DFT results

Task: estimate the r2SCAN meta-GGA result for Ta₂₅Ba₄O₄₀ (#10).
Answer: E_f -2.72 eV/atom

Q: What does r2SCAN meta-GGA give for SnGaO₃ (#162)?
A: The magnetic moment per atom is 0.00 μB/atom.

Task: estimate the r²SCAN+rVV10 result for the (331) facet of Mg₄Se₃S (#215).
Answer: surface energy γ 0.82 J/m²

Q: What does HSEsol give for AgCdAlTe3 (Cm)?
A: The calculated minimum direct energy gap is 1.30 eV, the calculated E_g (with SOC) is 1.18 eV, the density is 5.59 g cm⁻³ and the E_hull (compound itself excluded from the hull) is 20 meV per atom.

Task: estimate the r2SCAN meta-GGA result for Pd₆LiTe (#139).
Answer: unscreened plasma frequency ω_p from the r²SCAN functional 4.58 eV, r2SCAN resistivity of a square wire of width 8 nm at 300 K 29.6 μΩ-cm, phonon-limited resistivity at 77 K from the Ziman formula (r2SCAN) 2.23 μΩ-cm, Drude scattering time τ at 300 K 19.51 fs, r2SCAN phonon-limited TCR at 300 K 0.351 % per K and ratio of the largest to the smallest principal resistivity calculated with r2SCAN 1.18

Task: estimate the r²SCAN+rVV10 result for ZnSr₂SbP (#36).
Answer: calculated Kane energy at the minimum direct band gap 0.03 eV

Task: estimate the HSE06 hybrid DFT result for Ba₇B₄S₁₃ (#15).
Answer: E_f -1.65 eV/atom

Task: estimate the r2SCAN meta-GGA result for Ge₃Te₄ (#166).
Answer: bulk modulus B_0 30 GPa

Q: What does PET-OMat, by classical dynamics at 300 K give for D019 InNi₃ (temperature: 800)?
A: The linear CTE at 300 K (MD, universal potential) is 15.0 ppm/°C.

Q: What does r²SCAN+rVV10 give for LaMoO4 (P21/c)?
A: The modulus of rigidity is 58 GPa and the modulus of elasticity is 154 GPa.

Task: estimate the HSE06 hybrid DFT result for Bi₄O₇ (#2).
Answer: calculated minimum direct energy gap 2.54 eV, density 9.12 g cm⁻³ and E_hull (compound itself excluded from the hull) 4 meV per atom
Measurements on it find a band gap of 1.82 eV (powder, UV-vis diffuse reflectance).

Q: What does r2SCAN meta-GGA give for the (210) facet of CrNb₄Si₃ (#140)?
A: The surface energy γ is 2.50 J/m².

Task: estimate the r²SCAN+rVV10 result for Au₃Nb (#139).
Answer: volume per atom 17.2 A^3/atom

Task: estimate the phonons alone in r²SCAN, at 300 K result for Sc₄GeSe₃ (#139).
Answer: electron mean free path λ at 300 K (r2SCAN, with any SOC correction) 7.1 nm and phonon-limited electrical resistivity at 300 K 24.15 μΩ-cm

Q: What does r²SCAN+rVV10 give for Na2Zr(OH)6 (R3)?
A: The min ω_opt(Γ) is 125 1/cm, the highest Γ-point phonon frequency including LO–TO splitting is 3756 1/cm and the total (electronic + ionic) dielectric constant normal to the layers is 6.75.

Q: What does r²SCAN+rVV10 give for Sc₂SiTe₄ (#12)?
A: The κ_L along the highest-κ direction at 300 K (r2SCAN, BTE) is 1.47 W/m·K.

Task: estimate the r2SCAN meta-GGA result for In3Te4 (C2/m).
Answer: magnetic moment per atom 0.00 μB/atom

Q: What does r²SCAN+rVV10 give for the (310) facet of Zr₂LiS₄ (#227)?
A: The surface energy γ is 0.82 J/m².

Q: What does r2SCAN meta-GGA give for CaPo (Fm-3m)?
A: The a-axis lattice thermal conductivity at 300 K (r2SCAN, phonon BTE) is 8.06 W/m·K, the κ_ph(300 K) parallel to b from the Peierls–Boltzmann equation at the r²SCAN level is 8.06 W/m·K, the lattice thermal conductivity along the c axis at 300 K (BTE, r2SCAN) is 8.06 W/m·K, the cutoff MFP giving half of the total lattice thermal conductivity at 300 K by the BTE with the r2SCAN meta-GGA is 72.1 nm, the isotope-pure κ_ph at T = 300 K, averaged over directions (BTE, r2SCAN) is 8.08 W/m·K and the four-phonon scattering rate of heat-carrying phonons normalized to their total rate at 300 K (Boltzmann equation, r2SCAN functional) is 19.6 %.

Task: estimate the r2SCAN meta-GGA result for SnPd₂Y (#62).
Answer: volume per atom 20.5 A^3/atom
In experiments on SnPd2Y (Fm-3m), the volume is 18.81 Å³/atom (diffraction).

Task: estimate the r2SCAN meta-GGA result for the (01-12) facet of PdPbF₆ (#148).
Answer: surface energy γ 0.21 J/m²

Q: What does PET-MAD, in a cluster expansion on structures that the potential relaxed and DFT didn't give for Th2SiS (I41/amd) (pair: S Si)?
A: The ordering energy ΔE_ord (CE trained on ML potential energies) is 23 meV per atom.

Q: What does r²SCAN+rVV10 give for In₄NiMg (#140)?
A: The hyperbolic bandwidth is 0.00 eV, the CIELAB chroma C*_ab is 1, the CIE 1976 lightness (L*) is 87, the CIELAB red–green component is 0.00, the yellowness (b*) is -1 and the plasma energy (minimum over polarisation directions) is 4.39 eV.

Task: estimate the r²SCAN+rVV10 result for La3ScSe6 (R-3).
Answer: modulus of rigidity 15 GPa and modulus of elasticity 41 GPa